Computed values

In the lab, bulk SnZnAs2 (I-42d) shows a band gap of 0.59 eV (single crystal). According to optB88-vdW, the (110) surface plane of chalcopyrite SnZnAs2 (6.2 Å thick layer) has a theoretical lowest direct band-gap energy E_dir of 0.512 eV.
According to DFT-PBE, the (11-20) surface plane of Cd2PCl [P3m1, #156] (6.5 Å thick layer) has an E_vac − E_VBM of 5.39 eV.
At the WC level, NiLaBN [P4/nmm, #129] shows a N(E) within ~0.4 eV of EF of 0.404 states/eV per atom.
At the DFT (LDA) level, sulfur substituting for nitrogen (SN) (site 5 of 6) in AlBN2 [Cm, #8] (1/18 substitution) (remark: doubtful: it includes the strain energy of another functional's geometry) shows a substitution energy E_sub of 3.29 eV.
According to DFT-r2SCAN, the (001) surface plane of rutile SnO2 (6.5 Å thick layer) (remark: doubtful: it includes the strain energy of another functional's geometry) has a surface formation energy of 2.08 J/m2.
At the revPBE+D3(BJ) level, Mg substituting for Li (site 4 of 5) in Li5PCl2 [P2/m] (1 in 20) shows a total spin moment ms of the cell of 1 μB and a maximum local spin moment of 0.122 μB.
According to DFT-PBEsol, Ge substituting for Sb in breithauptite (NiSb) [P63/mmc] (1 in 16) has a substitution energy E_sub of 0.10 eV.
According to LAK, a 2D sheet of InSbSe3 (remark: doubtful: it includes the strain energy of another functional's geometry) has an enthalpy of formation of -0.41 eV per atom.